{"formula": "BiRbGeS₄", "sg": "#14", "case": "geometry: r2SCAN-rVV10", "xc": "DD-RSH-CAM with spin-orbit coupling", "theoretical direct band gap [eV]": 2.86}
{"formula": "BaHgSe2", "sg": "Pmc21", "case": "on the r2SCAN+rVV10 structure", "xc": "G0W0 from r²SCAN, plus r²SCAN's shift by spin-orbit coupling", "theoretical direct band gap [eV]": 1.84, "observed": "band gap 1.56 eV (optical diffuse reflectance spectroscopy)"}
{"formula": "CdSc2S4", "sg": "Fd-3m", "xc": "GGA-PBE", "theoretical direct band gap [eV]": 0.95, "observed": "band gap 2.3 eV (spinel)"}
{"formula": "Ga₅Ba₄LiSe₁₂", "sg": "#114", "xc": "optB88-vdW", "theoretical direct band gap [eV]": 1.68}
{"formula": "SrMg3SiN4", "sg": "I41/a", "xc": "revPBE", "theoretical direct band gap [eV]": 2.65}
{"formula": "Mo₂FeRbO₈", "sg": "#164", "xc": "HSEsol", "theoretical direct band gap [eV]": 3.90}
{"formula": "AuTeI", "sg": "#14", "xc": "OFR2", "theoretical direct band gap [eV]": 1.06, "observed": "optical gap 0.9 eV (approximate value, spectral reflectance)"}
{"formula": "cubic CrN", "xc": "B3LYP", "theoretical direct band gap [eV]": 2.12}
{"formula": "alpha-CoI₂", "sg": "#164", "case": "r2SCAN+U+rVV10 relaxed structure", "xc": "r²SCAN0", "theoretical direct band gap [eV]": 4.04}
{"formula": "calomel (HgCl)", "xc": "HSE06, corrected for spin-orbit coupling", "theoretical direct band gap [eV]": 4.40}
{"formula": "Ba(IO₃)₂·H₂O", "sg": "#15", "xc": "rev-vdW-DF2", "theoretical direct band gap [eV]": 3.63}
{"formula": "senarmontite (Sb₂O₃)", "xc": "revPBE", "theoretical direct band gap [eV]": 3.67, "observed": "Sb2O3 (orthorhombic, Pccn): optical gap 3.3 eV"}
{"formula": "zinc-blende CdS", "xc": "HSEsol", "theoretical direct band gap [eV]": 2.03, "observed": "band gap 2.42 eV (sphalerite, 298 K)"}
{"formula": "VAgRb₂S₄", "sg": "#70", "case": "geometry: r2SCAN-rVV10", "xc": "DD-r²SCANH with spin-orbit coupling", "theoretical direct band gap [eV]": 3.25}
{"formula": "Fe₂Ca₂O₅", "sg": "#62", "xc": "HSE", "theoretical direct band gap [eV]": 3.37}
{"formula": "GaSm₄SbS₉", "sg": "#41", "xc": "vdW-DF-cx", "remark": "4f levels left out", "theoretical direct band gap [eV]": 2.15, "observed": "optical gap 2.23 eV (orthorhombic)"}